Simulation summary

With r2SCAN+rVV10, we obtain for rubidium aluminate (Fd-3m, no. 227) an average volume per atom of 16 Å^3/atom. As measured, it has a volume of 15.47 Å³/atom (diffraction). With r2SCAN+rVV10, we obtain for Ba3BiO3I3 (P21/m, no. 11) an average volume per atom of 31 Å^3/atom. With r2SCAN+U, we obtain for Co2Sc3F15 (Pm, no. 6) an average volume per atom of 16 Å^3/atom. With r2SCAN+U, we obtain for CsKCoO3 (Aem2, no. 39) an average volume per atom of 20 Å^3/atom. With r2SCAN, we obtain for K3As5O9 (P31m) an average volume per atom of 20 Å^3/atom. Calculations on Ba2EuNiTa2O9 (I4/mmm, no. 139) with r2SCAN+U yield an average volume per atom of 13 Å^3/atom. With r2SCAN+rVV10, we obtain for AgBi2Se3Cl (P21/m, no. 11) an average volume per atom of 25 Å^3/atom. When AgBi2Se3Cl (P21/m) is measured, the volume is 25.25 Å³/atom (diffraction). With r2SCAN+U, we obtain for AgFe2O4 (P2/m, no. 10) an average volume per atom of 14 Å^3/atom.